1. RbKScSbTe<sub>4</sub> [P2/m]: mBEEF average volume per atom 36 A^3/atom
2. InSiTe<sub>3</sub> [P-31m]: sX-LDA average volume per atom 30 A^3/atom
3. RePtFe2 [C2/m]: GGA-PBEsol (remark: not the ground state) average volume per atom 12 A^3/atom
4. NiAgCu<sub>2</sub> [R3m]: EAM (force field) average volume per atom 13 A^3/atom
5. Cs4TeHI [I4mm]: PET-OMat-S (machine-learned potential) average volume per atom 49 A^3/atom
6. B<sub>3</sub>PN<sub>2</sub> [Cmcm]: GFN1-xTB (tight binding) average volume per atom 11 A^3/atom
7. Sc<sub>4</sub>MgCdS<sub>8</sub> [F-43m]: DFT-LDA average volume per atom 21 A^3/atom
8. LaPdZnGe<sub>2</sub> [I-4m2]: r²SCAN average volume per atom 19 A^3/atom
9. Ti5Al [Cmmm]: r²SCAN average volume per atom 17 A^3/atom
10. Mg4CdHgSe6 [P1]: r²SCAN average volume per atom 27 A^3/atom
11. MnFe<sub>4</sub>Al<sub>3</sub> [P4/mmm]: GGA-PBEsol average volume per atom 11 A^3/atom
12. LaCu4Al [Cmmm]: SevenNet-0 (machine-learned potential) average volume per atom 16 A^3/atom
13. MgPt<sub>4</sub>Ni<sub>4</sub> [I4/mmm]: vdW-DF2 average volume per atom 15 A^3/atom
14. HgIn<sub>2</sub>PbBr<sub>4</sub> [C2/m]: PBEsol+D3(BJ) (remark: doubtful: it relaxed to a cell whose proportions differ from the given one's by over 8%) average volume per atom 29 A^3/atom
15. Ga2AlInP3As [Pm]: mBEEF average volume per atom 22 A^3/atom
16. Hf4TiZn5 [P4/mmm]: PET-OMAD-S (machine-learned potential) average volume per atom 17 A^3/atom
17. Ba<sub>2</sub>Zr<sub>3</sub>O<sub>8</sub> [C2/m]: OFR2 average volume per atom 16 A^3/atom
18. MgCd<sub>5</sub>Y<sub>3</sub>Ag<sub>3</sub> [Imm2]: HSE average volume per atom 22 A^3/atom
19. Ca<sub>3</sub>Hg<sub>2</sub>As<sub>2</sub>P<sub>2</sub> [Cm]: PET-OMAD-S (machine-learned potential) average volume per atom 22 A^3/atom
20. Rb<sub>2</sub>InGaAs<sub>2</sub>O [Cm]: r²SCAN average volume per atom 26 A^3/atom
21. AuO [C2/c]: GGA-PBEsol (remark: doubtful: it relaxed to a cell whose proportions differ from the given one's by over 8%) average volume per atom 16 A^3/atom
22. CaMgIn [P-62m]: r²SCAN average volume per atom 27 A^3/atom
23. scheelite ScVO<sub>4</sub>: SevenNet-0+D3(BJ) (machine-learned potential) average volume per atom 11 A^3/atom; vs lab value: ScVO4 (I41/amd): volume 11.79 Å³/atom (296 K, diffraction)
24. L12 ScAl3 [Pm-3m]: r²SCAN average volume per atom 17 A^3/atom